Within the RPA on the bulk modulus (on r2SCAN's orbitals), Mo4Co3Si5 (space group Amm2, no. 38) is found to have a B0 (RPA) of 243 GPa. Within the RPA on the bulk modulus (on r2SCAN's orbitals), SrCd2O3 (space group P-3m1, no. 164) is found to have a B0 (RPA) of 124 GPa. Hf3Se (space group Cmcm, no. 63) was studied in the RPA on the bulk modulus (on r2SCAN's orbitals), where its B0 (RPA) equals 129 GPa. ceria (CeO2) was studied in the RPA on the bulk modulus (on r2SCAN's orbitals), where its B0 (RPA) equals 199 GPa. In the lab, it shows a bulk modulus of 220 GPa (fluorite). alpha-PbO2-type GeO2 was studied in the RPA on the bulk modulus (on r2SCAN's orbitals), where its B0 (RPA) equals 275 GPa. Experiment gives GeO2 (Pbcn) a bulk modulus of 256 GPa (powder, diamond-anvil X-ray diffraction). Within the RPA on the bulk modulus (on r2SCAN's orbitals), FeCoAl4 (space group P4/mmm, no. 123) is found to have a B0 (RPA) of 141 GPa. Within the RPA on the bulk modulus (on r2SCAN's orbitals), Sc3HfIrPt3BiSb3 (space group R3m) is found to have a B0 (RPA) of 134 GPa. Within the RPA on the bulk modulus (on r2SCAN's orbitals), Y2Rh3AuHg2 (space group P-4m2, no. 115) is found to have a B0 (RPA) of 125 GPa.